compound & space group & system & functional & remark & result & experimental value \\
\hline
BaPbSn2O6 & P4/mmm & - & LDA+U & - & electron effective mass 0.24 m_0 & - \\
tantalum niobium oxide TaNbO₅ & Pm, monoclinic & - & PET-OMat-S (machine-learned potential) & - & V/N 14.3 Å³ per atom & - \\
titanium tungsten silicide Ti₃WSi₈ & Amm2, orthorhombic & in the Ti₃WAl₈ lattice & r2SCAN & - & average nearest-neighbor distance 2.573 angstrom; mean bond length between the Si site and its 12 nearest neighbours 2.799 angstrom & - \\
Ni-Sn compound Ni₃Sn₄ & C2/m, monoclinic & at a pressure of 6 GPa & PBE & - & V/N 17.4 Å³ per atom & Ni3Sn4 (C2/m) at ambient pressure: volume 17.86 Å³/atom (diffraction) \\
monoclinic tungsten diphosphide & - & -1.5% biaxial strain parallel to (001), zero out-of-plane strain & WC & - & average DOS within approximately ±0.2 eV of the Fermi level 0.260 states/eV per atom & - \\
zinc-blende InSb & F-43m & +0.8% uniaxial strain along [111] & RPBE & - & V/N 38.0 Å³ per atom & unstrained InSb (F-43m): volume 34.12 Å³/atom (diffraction) \\
calcium carbonate & Pnma, orthorhombic & under biaxial strain of -0.8% in the (001) plane & PBEsol & - & reciprocal of the direction-averaged inverse hole effective mass 2.580 m_0; energy relative to the unstrained structure 0.459 meV per atom; average in-plane stress (σxx + σyy)/2 (tensile > 0) -0.671 GPa & - \\
Th-Fe compound ThFe₂ & Fd-3m, cubic & at a pressure of 6 GPa & MACE-MPA-0 (machine-learned potential) & - & V/N 16.1 Å³ per atom & ThFe2 (I4/mmm) at ambient pressure: volume 26.69 Å³/atom (diffraction) \\
wurtzite magnesium sulfide & P6₃mc, hexagonal & - & LDA & - & V/N 21.9 Å³ per atom & MgS (Fm-3m): volume 17.61 Å³/atom (diffraction) \\
Li-Mg-Pd-Sn compound LiMgPdSn & F-43m, cubic & - & PET-OMat-S (machine-learned potential) & - & isotropic shear modulus μ (Hill approximation) 32.55 GPa; Young's modulus E in the Hill approximation 85.02 GPa; stiffness matrix element C11 89.33 GPa; stiffness matrix element C12 64.96 GPa; stiffness matrix element C44 61.26 GPa; Poisson's ratio from the Hill-averaged bulk and shear moduli 0.306 & - \\
lutetium yttrium aluminum oxide LuYAl₂O₆ & Imm2, orthorhombic & - & r2SCAN & without LO-TO splitting & maximum zone-center phonon frequency (no LO-TO splitting) 776 cm⁻¹ & - \\
BaSrHfPbO₆ & F-43m, cubic & - & HSE06 & - & calculated Eg (direct) 4.076 eV & - \\
LiH₄GaO₄ & P2/m, monoclinic & - & PBE+D3(BJ) & - & lattice constant a 4.563 angstrom; b lattice parameter 3.138 angstrom; c-axis length 5.322 angstrom; ρ_calc 3.153 g/cm3; average nearest-neighbor distance 1.186 angstrom; conventional unit-cell parameter β 90.84 ° & - \\
silver aluminate & P6₃/mmc, hexagonal & - & HSE06@PBE & - & calculated band gap 2.87 eV & AgAlO2 (orthorhombic β, Pna21): band gap 2.95 eV \\
TaV2MoO6 & R3 & - & PBEsol & doubtful: it includes the strain energy of another functional's geometry & formation energy -2.22 eV/atom & - \\
iron vanadium chromium oxide FeVCrO₄ & Imma, orthorhombic & - & PBE+U & - & magnetic moment 0.14 μB per atom & - \\